compound	symmetry	system	functional	result	experimental value
MgSiO3	C2/m	(100) surface, 12.6 Å film	DFT (PBE)	mean distance to the nearest neighbour 1.719 Å; distance between the film's outermost nuclei 12.12 Å; shortest distance between two atoms 1.606 Å	-
ScInN2	Pmmn	-	rev-vdW-DF2	hole mass (harmonic mean over directions) 0.579 m_e	-
(11-20) In2Ga2AlAs5 surface	R3m	6.2 Å thick layer	DFT (PBEsol)	surface energy 0.65 J/m2	-
MnVAlB2	C2/m	-	MACE-MPA-0 (machine-learned potential)	bulk modulus 220 GPa	-
cubic potassium hexafluorosilicate	-	-	DFT (r2SCAN)	calculated band gap 8.60 eV	optical gap = 9.6 eV (powder, 7.3 K, exciton peak in synchrotron VUV luminescence excitation spectrum)
Hf2Zr2C3N	R-3m	neutral vacancy on the Zr sublattice, supercell of 32 atoms	DFT (PBEsol)	density of states within about 0.4 eV of the Fermi level 0.264 states/eV per atom	-
WMoN2	P3m1	-	DFT-LDA	density of states within about 0.4 eV of the Fermi level 0.398 states/eV per atom	-
Ni4Co3Pt	P4/mmm	Cu substituting for Ni (next to 4 Co, 4 Ni and 4 Pt), 12.5% Cu	DFT (PBEsol)	lattice constant a 2.527 Å; lattice constant c 14.00 Å; mean distance from the doped site to its 12 nearest neighbours 2.549 Å; change in volume per atom 0.570 %	-